CdBa2 (I4/mmm, no. 139)
functional: r2SCAN meta-GGA
net moment: 0.0 μB per atom

SrCaPb2O6 (Pmn21)
functional: r2SCAN meta-GGA
volume: 14 Å³ per atom

LiOsMoO6 (P42nm)
functional: r2SCAN meta-GGA
density: 6.62 g/cm³
energy above competing phases: 47 meV/atom
cohesive energy: 5.34 eV/atom

Sc3Au2F15 (Cmmm, no. 65)
functional: r2SCAN+rVV10
theoretical band gap: 2.7 eV

BaBeSiO4 (P213)
functional: r2SCAN meta-GGA
theoretical least direct gap: 5.45 eV

CsSc(SH)4 (I-4)
functional: r2SCAN+rVV10
volume: 21 Å³ per atom

PdK2TeO5 (P21/m, no. 11)
functional: r2SCAN meta-GGA
net moment: 0.0 μB per atom

ThTeSe (R-3m, no. 166)
functional: HSE06 hybrid DFT
theoretical band gap: 2.4 eV

natisite-type VLi2SiO5
functional: DFT (PBE)
largest atomic moment: 0.66 μB
magnetisation: 0.00 T
lead of parallel spins over the best other order: -2 meV per magnetic atom
expt.: ordered moment 0.55 μB (powder, for V, 1.5 K, polarised neutron diffraction)

URbSe2 (R-3m, no. 166)
functional: DFT (PBE)
density: 6.33 g/cm³
energy above competing phases: -16 meV/atom
cohesive energy: 4.29 eV/atom
states at Fermi level: 1.14 per eV per atom

Ga2CdS4 (P-42m, no. 111)
functional: HSEsol
theoretical band gap: 2.8 eV
expt.: Ga2CdS4 (I-4): band gap 3.58 eV (300 K)

BiPb2SbO6 (R3, no. 146)
functional: r2SCAN+rVV10
energy of formation: -1.4 eV per atom

AsBr2Cl5 (P21)
functional: r2SCAN+D4
energy of formation: -0.5 eV per atom

VRuO2F6 (P1, no. 1)
functional: r2SCAN+U
remark: the magnetic order is undecided
net moment: 0.0 μB per atom

SCl8 (Cm, no. 8)
functional: rev-vdW-DF2
energy of formation: -0.3 eV per atom

Ga2Mn (Cmmm, no. 65)
functional: r2SCAN+rVV10
density: 7.20 g/cm³
energy above competing phases: 50 meV/atom
cohesive energy: 3.32 eV/atom
states at Fermi level: 0.40 per eV per atom